DFT results

formula & space group & case & method & remark & result & experiment \\
\hline
orthorhombic C$_3$TaZr$_2$ & No. 71 & - & r²SCAN, for the best-conducting or the mean polarisation & above a zero of ε1 at 1.55 eV that is too damped to count & energy of the lowest plasmon for the best-conducting or the mean polarisation 17.00 eV & - \\
Zr12Tl3Sn & Pmmm & (010) surface & DFT (r2SCAN) & - & surface energy 1.63 J/m² & - \\
Dy2PdCu & P21/m & - & DFT (r2SCAN) & - & phonon-limited resistivity at 300 K along the best direction in r2SCAN 17.57 μΩ cm & - \\
rhombohedral CaF$_6$Mn & No. 148 & - & DFT (r2SCAN) & - & strongest infrared line 593 cm⁻¹; strength of the strongest infrared line 1321 km/mol per formula unit; strength per volume of all the infrared lines 25.46 km/mol per Å³; share of the strongest infrared line in the strength of all 47 %; highest vibration at Γ, without the longitudinal shift 631 cm⁻¹ & - \\
trigonal ordered Mg$_{0.125}$Zn$_{0.875}$O & No. 156 & - & hybrid DFT (HSE06) & - & net moment 0.00 μB per atom & - \\
tetragonal ordered Mg$_{0.5}$Cd$_{0.5}$Se & No. 122 & - & DD-r²SCANH with spin-orbit coupling & - & computed band gap 3.04 eV & - \\
trigonal CoGaMn & No. 164 & double counting: fixed, bands: r2scan, kelvin: 600 & r²SCAN+DMFT at 600 K with a fixed double counting, paramagnetic, with an assumed rate for phonons & - & resistivity at 600 K by DMFT 180 μΩ cm; Seebeck coefficient at 600 K by DMFT -8.2 μV/K & - \\
trigonal strontium magnesium niobate & No. 164 & - & DFT (r2SCAN) & - & energy of formation -3.22 eV per atom & - \\
monoclinic FHfN & No. 14 & - & DFT (r2SCAN) & - & mean linear thermal expansion at 300 K in the full quasi-harmonic approximation by r2SCAN 8.1 10⁻⁶/K; share of the positive part of the expansion at 300 K that modes with a negative Grüneisen parameter cancel, by r2SCAN 2 %; lowest thermal expansion in any direction at 300 K by r2SCAN -15.2 10⁻⁶/K; highest thermal expansion in any direction at 300 K by r2SCAN 29.3 10⁻⁶/K & - \\
tetragonal MoO$_6$Sc$_2$ & No. 136 & - & AMSET without the carriers' screening of phonons (r²SCAN's bands fitted to HSE06's, with spin-orbit coupling) & - & mobility of electrons at 900 K by AMSET 1 cm²/(V s); peak power factor with electrons at 900 K by AMSET 2.1 μW/(cm K²); Seebeck coefficient with 10¹⁹ electrons per cm³ at 900 K by AMSET -543 μV/K; peak figure of merit with electrons at 900 K for an assumed lattice 0.18; mobility of electrons at 900 K by AMSET along the second-best axis 0.0 cm²/(V s); rate at which polar phonons scatter electrons in the pure crystal at 900 K 708.8 per ps & - \\
CdZn4Te5 & P3m1 & - & AMSET without the carriers' screening of phonons (r²SCAN's bands fitted to HSE06's, with spin-orbit coupling) & - & share of polar phonons in the pure crystal's scattering of electrons at 600 K 95 %; ratio of the best axis's peak power factor with electrons at 600 K by AMSET to the worst axis's at that doping 35.7; peak power factor with electrons at 600 K by AMSET along the best axis 5.7 μW/(cm K²); conductivity with 10¹⁹ electrons per cm³ at 600 K by AMSET 206 S/cm; mobility with 10¹⁹ electrons per cm³ at 600 K by AMSET 129 cm²/(V s) & - \\
cubic Cd$_2$O$_8$Sn$_3$ & No. 212 & - & hybrid DFT (HSE06) & - & computed band gap 3.09 eV & - \\
rhombohedral Ga$_3$NO$_3$ & No. 166 & - & DFT (r2SCAN) & - & density 6.28 g/cm³; energy above competing phases 49 meV/atom; cohesive energy 4.75 eV/atom & - \\
cubic titanium(IV) carbonate & No. 205 & temperature: 300, grain: 20 & DFT (r2SCAN) & - & lattice thermal conductivity along c at 300 K by the Boltzmann equation in r2SCAN 1.27 W/(m K) & - \\
chalcopyrite CdSnP2 & I-42d & - & HSE06+D3 & - & computed band gap 1.38 eV & band gap = 1.17 eV \\
monoclinic As$_2$BaO$_8$Zn$_2$ & No. 14 & - & r²SCAN, harmonic & - & lowest optical phonon at Γ (negative if imaginary) by r2SCAN 43 cm⁻¹; highest phonon at Γ without the LO shift by r2SCAN 894 cm⁻¹; lowest phonon among the waves that double the cell (negative if imaginary) by r2SCAN 31 cm⁻¹; most imaginary phonon (negative, or 0 if there is none) by r2SCAN 0 cm⁻¹; top of the phonon spectrum by r2SCAN 911 cm⁻¹; mean phonon frequency by r2SCAN 366 cm⁻¹ & - \\
(110) orthorhombic BPSi$_2$ surface & No. 33 & - & DFT (r2SCAN) & may be polar & surface energy 1.46 J/m² & - \\
tetragonal Ca$_2$Ga$_2$H$_2$O$_8$Si & No. 121 & - & DFT (r2SCAN) & - & computed band gap 4.36 eV & - \\
orthorhombic La$_2$NiP & No. 63 & - & DFT (r2SCAN) & - & density 5.75 g/cm³; energy above competing phases 38 meV/atom; states at Fermi level 0.56 per eV per atom & - \\
orthorhombic barium zinc fluoride & No. 36 & - & the Bethe-Salpeter equation for an X-ray absorption spectrum (on r²SCAN's bands) & at one of F's 4 sites & cross-section at the first peak of the F K edge by the Bethe-Salpeter equation 1.33 Mb & - \\
orthorhombic O$_4$SnV & No. 65 & - & Boltzmann equation in the hybrid HSE06 & without scattering by spins & ratio of the best direction's lattice thermal conductivity to the worst's at 300 K by the Boltzmann equation in HSE06 1.86; lattice thermal conductivity in its worst direction at 300 K by the Boltzmann equation in HSE06 12.94 W/(m K); mean lattice thermal conductivity in HSE06 at 300 K 18.5 W/(m K) & - \\
(10$\bar{1}$0) hexagonal FLaO$_3$Si surface & No. 190 & - & DFT (r2SCAN) & - & surface energy 0.94 J/m² & - \\
AuCd2 & P63/mmc & - & DFT (r2SCAN) & - & net moment 0.00 μB per atom & - \\
AgTaWO6 & R3 & - & r²SCAN+rVV10 & - & density 8.24 g/cm³; energy above competing phases 28 meV/atom; cohesive energy 6.36 eV/atom & - \\
Ag3NSeO3 & R3c & - & hybrid DFT (HSE06) & - & volume 15.7 Å³ per atom & - \\
rhombohedral ordered PbTe$_{0.5}$S$_{0.5}$ & No. 166 & - & r²SCAN with the gap of HSE06, with independent particles & - & film's extinction coefficient k at 248 nm 2.40; film's refractive index n at 248 nm 0.97 & - \\
cubic perovskite KO$_3$U & - & - & Boltzmann equation in the hybrid HSE06 & without scattering by spins & ratio of the best direction's lattice thermal conductivity to the worst's at 300 K by the Boltzmann equation in HSE06 1.00; lattice thermal conductivity in its worst direction at 300 K by the Boltzmann equation in HSE06 6.60 W/(m K); mean lattice thermal conductivity in HSE06 at 300 K 6.6 W/(m K) & - \\
A15 Nb3Ga & Pm-3n & - & DFT (r2SCAN) & - & density 8.40 g/cm³; energy above competing phases 45 meV/atom; cohesive energy 5.77 eV/atom; states at Fermi level 1.55 per eV per atom & - \\
tetragonal FeRu$_8$ & No. 139 & - & DFT (r2SCAN) & - & energy of formation 0.13 eV per atom & - \\
orthorhombic iron antimonate & No. 65 & - & r²SCAN+U & without scattering by spins & lattice thermal conductivity along a at 300 K by the Boltzmann equation in r2SCAN+U 27.43 W/(m K); lattice thermal conductivity along b at 300 K by the Boltzmann equation in r2SCAN+U 18.64 W/(m K); lattice thermal conductivity along c at 300 K by the Boltzmann equation in r2SCAN+U 42.32 W/(m K); lattice thermal conductivity in its best direction at 300 K by the Boltzmann equation in r2SCAN+U 42.32 W/(m K); mean lattice thermal conductivity with one isotope of each element at 300 K by the Boltzmann equation in r2SCAN+U 29.68 W/(m K) & - \\
SrV2O5 & Pmmn & - & Boltzmann equation in r²SCAN+U & without scattering by spins & ratio of the best direction's lattice thermal conductivity to the worst's at 300 K by the Boltzmann equation in r2SCAN+U 2.19; lattice thermal conductivity in its worst direction at 300 K by the Boltzmann equation in r2SCAN+U 4.57 W/(m K); mean lattice thermal conductivity at 300 K by the Boltzmann equation in r2SCAN+U 7.23 W/(m K) & - \\
Ac4GeSe3 & R-3m & - & DFT (r2SCAN) & - & spin polarisation of the current, negative for the minority spin 0.00 %; lowest plasma frequency of any direction 2.86 eV; highest plasma frequency of any direction 3.14 eV; resistivity times mean free path 35.2 10⁻¹⁶ Ω m²; resistivity times mean free path, along the best axis 32.5 10⁻¹⁶ Ω m²; resistivity times mean free path, along the worst axis 42.4 10⁻¹⁶ Ω m² & - \\